PBEsol gives the (001) surface of Hf2TiN3 (Immm) (18.7 Å film) an electronic DOS in a window of about ±0.2 eV centered on the Fermi energy of 0.487 states/eV per atom.
LDA gives the trigonal CdSe₂Zn (11-20) surface (P3m1) (6.2 Å slab) a valence band maximum below the vacuum level of 5.92 eV.
PBE predicts that a Cd atom occupying a Mg lattice site (Cd_Mg) (12-fold site) in hexagonal La₂Mg₁₇ (P6₃/mmc) (1 out of 34) has a substitution energy of -0.39 eV.
PBE+D3 predicts that a neutral O vacancy (V_O) (4-fold site) in rhombohedral CuGaGe₂O₆ (R3) (40-atom host supercell, chemical potentials taken from the elemental phases) (remark: doubtful: it includes the strain energy of another functional's geometry) has a defect formation enthalpy ΔHf of 2.67 eV.
r2SCAN+D4 predicts that the hexagonal CaIn₂P₂ (11-20) surface (P6₃/mmc) (4.0 Å slab) has a valence band maximum below the vacuum level of 4.24 eV.
LDA predicts that the monoclinic AlO₄Ta (100) surface (C2/m) (17.4 Å slab) (remark: doubtful: it includes the strain energy of another functional's geometry) has a surface energy σ of 1.80 J m-2.
PBE gives the tetragonal MoNTa (100) surface (P4/nmm) (6.2 Å slab) a surface energy σ of 3.05 J m-2.
PBE gives the (100) surface of TiVGeSi3 (C2) (6.3 Å film) an average nearest-neighbour interatomic distance of 2.522 Å, a film thickness t from the outermost nuclear positions of 4.486 Å and a closest atom–atom distance of 2.430 Å.
Experimentally, O4SiZr (I41/a) has a volume of 10.09 Å³/atom (diffraction). PBEsol predicts that scheelite-type O₄SiZr has a mean atomic volume of 9.8 Å³/atom.
r2SCAN+rVV10 predicts that Cl substituting for S (next to 3 Hf) in HfZrS2Se2 (P3m1) (1 in 8) (remark: doubtful: it includes the strain energy of another functional's geometry) has a substitution energy of 0.13 eV.
PET-MAD-S 1.6 (machine-learned potential) gives the neutral Sn self-interstitial (Snᵢ) in rock salt SeSn (supercell of 32 atoms, under selenium-rich conditions) a defect formation enthalpy ΔHf of 2.61 eV.
PBEsol predicts that the rhombohedral GeTe (11-20) surface (8.3 Å slab) has a valence band maximum below the vacuum level of 4.63 eV.
PBEsol predicts that the orthorhombic LaTe₂ (100) surface (Pma2) (15.8 Å slab) has an average nearest-neighbour interatomic distance of 3.170 Å, a film thickness t from the outermost nuclear positions of 13.72 Å and a closest atom–atom distance of 3.073 Å.
PBEsol gives the B1 BaS (110) surface (11.2 Å slab) an average nearest-neighbour interatomic distance of 3.069 Å, a film thickness t from the outermost nuclear positions of 8.735 Å and a closest atom–atom distance of 3.037 Å.
LDA gives rhombohedral S₃Se₂Zn₅ (R3m) a formation energy per atom of -0.79 eV atom⁻¹.
PBEsol predicts that a (11-20) slab of Bi (roughly 12 Å in thickness, outermost Bi sites occupied by In) has an electronic DOS in a window of about ±0.2 eV centered on the Fermi energy of 0.597 states/eV per atom.
PBE+D3(BJ) predicts that a nanosheet of hexagonal NbS₂ (P6₃/mmc) (4 monolayers) has an average nearest-neighbour interatomic distance of 2.465 Å, a thickness d from the bottommost to the topmost atom of 20.55 Å and an average layer spacing d_avg of 5.803 Å.
rev-vdW-DF2 predicts that a nanosheet of monoclinic Mo₂NbReS₈ (Pm) (2 monolayers) (remark: doubtful) has a valence band maximum below the vacuum level of 5.23 eV.
PBEsol gives the rhombohedral C₂PTa (11-20) surface (R3m) (6.1 Å slab) an electron affinity (EA) of 3.87 eV.
PBE gives a neutral N vacancy (V_N) (site 3 of 4) in monoclinic Ga₃InN₄ (Pm) (32-atom simulation cell) an average outward relaxation of the first-neighbor shell around the defect of -0.013 Å and a maximum atomic displacement in the host lattice of 0.369 Å.
PET-MAD-S 1.6+D3(BJ) (machine-learned potential) predicts that neutral Si on the Ge site (Si_Ge) in tetragonal As₄GeSiZn₂ (I-4) (40-atom host supercell, chemical potentials taken from the elemental phases) has a defect formation enthalpy ΔHf of -0.21 eV.
optB88-vdW gives a nanosheet of rhombohedral Br₃Cl₃Ti₂ (R3) (layer count 1) (remark: doubtful: it includes the strain energy of another functional's geometry) a formation energy per atom of -1.69 eV atom⁻¹.
MEAM (force field) predicts that the (11-20) surface of CSi3 (P3m1) (6.8 Å film) has a surface energy σ of 1.88 J m-2.
r2SCAN predicts that neutral Ni on the Cu site (Ni_Cu) in tetragonal Al₃CuNiPt (P4mm) (24-atom simulation cell) (remark: doubtful: a label or description may not fit the structure that was computed) has an average outward relaxation of the first-neighbor shell around the defect of -0.019 Å.
CHGNet 0.3.0 (machine-learned potential) predicts that cubic AlIn₃P₄ (P-43m) has a G_Hill of 7.67 GPa, an E_Hill of 21.70 GPa, an InP–AlP mixing energy (F-43m endmembers as reference) of -13.14 meV atom⁻¹, a ν (Hill average) of 0.414, an estimated Vickers hardness (empirical correlation) of 1.158 GPa and a polycrystalline longitudinal elastic wave velocity vl of 3.538 km/s.
PBEsol predicts that the (10-10) surface of AuCuSb2 (P-3m1) (14.9 Å film) has a calculated E_gap of 0.00 eV.
PBEsol gives the (101) surface of Ni2TlS2 (I4/mmm) (10.7 Å film) an electronic DOS in a window of about ±0.2 eV centered on the Fermi energy of 0.906 states/eV per atom.
RPBE gives the orthorhombic Cl₂Zn (100) surface (6.4 Å slab) an electron affinity (EA) of 2.54 eV.
PBE predicts that the ε-In₂S₃ (0001) surface (11.7 Å slab) (remark: doubtful: it includes the strain energy of another functional's geometry) has a surface energy σ of 0.11 J m-2.
Experimentally, F2Zn (P42/mnm) has a volume of 11.55 Å³/atom (diffraction). SevenNet-0 (machine-learned potential) gives rutile F₂Zn (P4₂/mnm) a mean atomic volume of 12.2 Å³/atom.
PBEsol predicts that the tetragonal IrZr₂ (101) surface (I4/mcm) (6.4 Å slab) has a vacuum work function of 3.90 eV.
rSCAN gives the (0001) surface of LiAg2 (P-3m1) (13.7 Å film) (remark: doubtful: it includes the strain energy of another functional's geometry) a surface energy σ of 0.74 J m-2.